As measured, unstrained Rh2O3 (D5_1 type (corundum), R-3c) has a = 5.11, c = 13.83 Å. As measured, unstrained Rh2O3 (rhombohedral, R-3c) has a density of 8.2 g/cm³. At the PBE level, α-dirhodium trioxide (biaxial ε∥ = +0.8%, (0001) plane) shows an a of 5.217 Å, a unit cell dimension c of 13.89 Å, a D_calc of 7.726 g/cm^3, an average nearest-neighbor distance ⟨dNN⟩ of 2.057 Å, a minimum first-shell coordination distance d_min of O of 2.057 Å and a first-shell O bond distance (max.) of 2.087 Å.
As measured, Cu2HgI4 (I-42m) has a = 6.07, c = 12.15 Å (powder) and a density of 6.116 g/cm³ (tetragonal (red)). According to r²SCAN, beta-Cu2HgI4 in I-42m has an a of 6.087 Å, a unit cell dimension c of 12.62 Å, a D_calc of 5.933 g/cm^3, an average nearest-neighbor distance ⟨dNN⟩ of 2.647 Å, a minimum first-shell coordination distance d_min of I of 2.613 Å and a first-shell I bond distance (max.) of 2.853 Å.
According to PBEsol, Sr2ScTaO6 in C2/c (+1.5% biaxial strain in the (001) plane) has an a of 8.098 Å, a lattice constant b of 8.216 Å, a unit cell dimension c of 7.914 Å, a D_calc of 6.271 g/cm^3, an average nearest-neighbor distance ⟨dNN⟩ of 2.121 Å and a minimum first-shell coordination distance d_min of Sc of 2.065 Å.
According to PBE, MnCoF4 in Cmm2 (+0.8% uniaxial strain along [010]) has an a of 6.835 Å, a lattice constant b of 6.890 Å, a unit cell dimension c of 3.263 Å, a D_calc of 4.103 g/cm^3, an average nearest-neighbor distance ⟨dNN⟩ of 2.065 Å and a minimum first-shell coordination distance d_min of Mn of 2.118 Å.
At the r²SCAN level, Pb4S2SeTe in Pmmm shows an a of 4.367 Å, a lattice constant b of 6.199 Å, a unit cell dimension c of 8.737 Å, a D_calc of 7.720 g/cm^3 and an average nearest-neighbor distance ⟨dNN⟩ of 3.057 Å.
At the PBE level, Hf₃P₂Se₂S in No. 38 (at a pressure of 1.5 GPa) shows an a of 3.509 Å, a lattice constant b of 12.53 Å, a unit cell dimension c of 7.292 Å, a D_calc of 8.157 g/cm^3, an average nearest-neighbor distance ⟨dNN⟩ of 2.580 Å and a minimum first-shell coordination distance d_min of Se of 2.578 Å.
At the PBE+D3(BJ) level, GaB₃N₂P₂ in No. 44 (biaxial ε∥ = +0.8%, (010) plane) shows an a of 3.025 Å, a lattice constant b of 14.73 Å, a unit cell dimension c of 5.133 Å, a D_calc of 2.789 g/cm^3, an average nearest-neighbor distance ⟨dNN⟩ of 1.710 Å and a minimum first-shell coordination distance d_min of N of 1.435 Å.
According to PBEsol, SnPbGe2 in P-4m2 (-3% uniaxial strain along [001]) has an a of 4.436 Å, a unit cell dimension c of 6.024 Å, a D_calc of 6.600 g/cm^3, an average nearest-neighbor distance ⟨dNN⟩ of 2.669 Å, a minimum first-shell coordination distance d_min of Ge of 2.657 Å and a first-shell Ge bond distance (max.) of 2.706 Å.
According to PBE, In₃Ga₅N₄As₄ in No. 156 (uniaxial [1-100] strain of +0.75%) has an a of 3.771 Å, a unit cell dimension c of 25.10 Å, a D_calc of 5.665 g/cm^3, an average nearest-neighbor distance ⟨dNN⟩ of 2.232 Å, a minimum first-shell coordination distance d_min of In of 2.170 Å and a first-shell In bond distance (max.) of 2.618 Å.
According to PBE, HfZrN₂ in No. 187 has an a of 3.171 Å, a unit cell dimension c of 5.469 Å, a D_calc of 10.38 g/cm^3, an average nearest-neighbor distance ⟨dNN⟩ of 2.278 Å, a minimum first-shell coordination distance d_min of Zr of 2.299 Å and a first-shell Zr bond distance (max.) of 2.299 Å.
According to PBEsol, RhCo in No. 166 (uniaxial [0001] strain of +1.6%) has an a of 2.597 Å, a unit cell dimension c of 12.68 Å, a D_calc of 10.89 g/cm^3, an average nearest-neighbor distance ⟨dNN⟩ of 2.591 Å, a minimum first-shell coordination distance d_min of Co of 2.591 Å and a first-shell Co bond distance (max.) of 2.597 Å.
At the PBEsol level, La₂FeAlO₆ in No. 123 (at a pressure of 5 GPa) shows an a of 3.749 Å, a unit cell dimension c of 7.550 Å, a D_calc of 7.145 g/cm^3, an average nearest-neighbor distance ⟨dNN⟩ of 2.026 Å, a minimum first-shell coordination distance d_min of Al of 1.862 Å and a first-shell Al bond distance (max.) of 1.875 Å.
According to PBEsol, KGaSiO4 in P63 has an a of 5.183 Å, a unit cell dimension c of 8.935 Å, a D_calc of 3.210 g/cm^3 and an average nearest-neighbor distance ⟨dNN⟩ of 1.843 Å.
At the PBEsol level, Nb₃Mo₃PtAl in No. 25 (biaxial ε∥ = -0.75%, (100) plane) shows an a of 5.034 Å, a lattice constant b of 5.007 Å, a unit cell dimension c of 5.006 Å, a D_calc of 10.38 g/cm^3, an average nearest-neighbor distance ⟨dNN⟩ of 2.563 Å and a minimum first-shell coordination distance d_min of Nb of 2.482 Å.
At the PBEsol level, Ru₂CoCu in No. 25 shows an a of 2.616 Å, a lattice constant b of 4.175 Å, a unit cell dimension c of 4.486 Å, a D_calc of 11.00 g/cm^3 and an average nearest-neighbor distance ⟨dNN⟩ of 2.553 Å.
According to PBEsol, ZrNb2N3 in P-3m1 (at 2 GPa) has an a of 3.131 Å, a unit cell dimension c of 7.645 Å, a D_calc of 8.165 g/cm^3, an average nearest-neighbor distance ⟨dNN⟩ of 2.203 Å, a minimum first-shell coordination distance d_min of Nb of 2.194 Å and a first-shell Nb bond distance (max.) of 2.195 Å.
At the PBE level, Sr₂HfTiO₆ in No. 123 (at a pressure of 20 GPa) shows an a of 5.524 Å, a unit cell dimension c of 3.936 Å, a D_calc of 6.880 g/cm^3, an average nearest-neighbor distance ⟨dNN⟩ of 2.091 Å, a minimum first-shell coordination distance d_min of Hf of 1.968 Å and a first-shell Hf bond distance (max.) of 2.010 Å.
At the PBEsol level, SrAl2HfO6 in R32 (at 1.5 GPa) shows an a of 5.241 Å, a unit cell dimension c of 12.68 Å, a D_calc of 6.870 g/cm^3, an average nearest-neighbor distance ⟨dNN⟩ of 1.948 Å, a minimum first-shell coordination distance d_min of O of 1.848 Å and a first-shell O bond distance (max.) of 2.049 Å.
At the PBE level, GaAl₃Sb₄ in No. 160 (biaxial ε∥ = +0.75%, (0001) plane) shows an a of 4.438 Å, a unit cell dimension c of 42.97 Å, a D_calc of 4.334 g/cm^3, an average nearest-neighbor distance ⟨dNN⟩ of 2.699 Å, a minimum first-shell coordination distance d_min of Ga of 2.694 Å and a first-shell Ga bond distance (max.) of 2.710 Å.
According to PBE, Li₃Mn₂Si in No. 227 has an a of 11.45 Å.
According to PBE, BaCaLuAsO₆ in No. 131 (biaxial ε∥ = -1%, (001) plane) has an a of 5.653 Å, a unit cell dimension c of 8.096 Å, a D_calc of 6.717 g/cm^3, an average nearest-neighbor distance ⟨dNN⟩ of 2.082 Å, a minimum first-shell coordination distance d_min of As of 1.856 Å and a first-shell As bond distance (max.) of 1.877 Å.
According to PBEsol, ZnGe4S5 in I4/mmm (at 4 GPa) has an a of 3.685 Å, a unit cell dimension c of 25.76 Å, a D_calc of 4.900 g/cm^3, an average nearest-neighbor distance ⟨dNN⟩ of 2.513 Å, a minimum first-shell coordination distance d_min of Ge of 2.495 Å and a first-shell Ge bond distance (max.) of 2.719 Å.
At the PBE+D3(BJ) level, NbMoS3Se in P3m1 (at 4.5 GPa) shows an a of 3.211 Å, a unit cell dimension c of 11.61 Å, a D_calc of 5.833 g/cm^3, an average nearest-neighbor distance ⟨dNN⟩ of 2.435 Å, a minimum first-shell coordination distance d_min of Mo of 2.391 Å and a first-shell Mo bond distance (max.) of 2.516 Å.
According to PBEsol, TaNbC₂ in No. 2 has an a of 3.144 Å, a lattice constant b of 5.442 Å, a unit cell dimension c of 5.448 Å, a D_calc of 11.26 g/cm^3 and an average nearest-neighbor distance ⟨dNN⟩ of 2.216 Å.
At the PBE level, strontium bromoiodide (SrIBr) in No. 129 (at a pressure of 0.5 GPa) shows an a of 5.470 Å, a unit cell dimension c of 7.696 Å, a D_calc of 4.246 g/cm^3, an average nearest-neighbor distance ⟨dNN⟩ of 3.319 Å, a minimum first-shell coordination distance d_min of I of 3.429 Å and a first-shell I bond distance (max.) of 3.868 Å.
At the r²SCAN level, Ru4Pt2NiAl7 in P4mm (+2.4% uniaxial strain along [110]) shows an a of 3.050 Å, a unit cell dimension c of 20.32 Å, a D_calc of 9.158 g/cm^3, an average nearest-neighbor distance ⟨dNN⟩ of 2.539 Å, a minimum first-shell coordination distance d_min of Ru of 2.509 Å and a first-shell Ru bond distance (max.) of 3.050 Å.
According to PBE, Co2NiIn in I4/mmm (+2.4% biaxial strain in the (001) plane) has an a of 3.792 Å, a unit cell dimension c of 7.415 Å, a D_calc of 9.078 g/cm^3, an average nearest-neighbor distance ⟨dNN⟩ of 2.651 Å, a minimum first-shell coordination distance d_min of Ni of 2.651 Å and a first-shell Ni bond distance (max.) of 2.681 Å.
At the PBE level, NbW₆ in No. 69 (uniaxial [001] strain of +1%) shows an a of 3.190 Å, a lattice constant b of 4.509 Å, a unit cell dimension c of 32.02 Å, a D_calc of 17.24 g/cm^3, an average nearest-neighbor distance ⟨dNN⟩ of 2.762 Å and a minimum first-shell coordination distance d_min of W of 2.762 Å.
At the PBEsol level, EuTiO₂S in No. 123 shows an a of 3.913 Å, a unit cell dimension c of 4.784 Å, a D_calc of 5.982 g/cm^3 and an average nearest-neighbor distance ⟨dNN⟩ of 2.206 Å.
At the PBE level, CoAg in P-6m2 shows an a of 2.719 Å, a unit cell dimension c of 4.581 Å, a D_calc of 9.446 g/cm^3 and an average nearest-neighbor distance ⟨dNN⟩ of 2.719 Å.
In experiments on SrTiO3 (Pm-3m), the density is 5.13 g/cm³ (synthetic). At the PBEsol level, strontium titanium oxide (SrTiO₃) in No. 99 shows an a of 3.893 Å, a unit cell dimension c of 3.906 Å, a D_calc of 5.146 g/cm^3, an average nearest-neighbor distance ⟨dNN⟩ of 2.079 Å, a minimum first-shell coordination distance d_min of Sr of 2.716 Å and a first-shell Sr bond distance (max.) of 2.799 Å.
According to PBEsol, La₂RuAlO₆ in No. 123 (at a pressure of 3 GPa) has an a of 3.839 Å, a unit cell dimension c of 7.663 Å, a D_calc of 7.380 g/cm^3, an average nearest-neighbor distance ⟨dNN⟩ of 2.049 Å, a minimum first-shell coordination distance d_min of Al of 1.835 Å and a first-shell Al bond distance (max.) of 1.919 Å.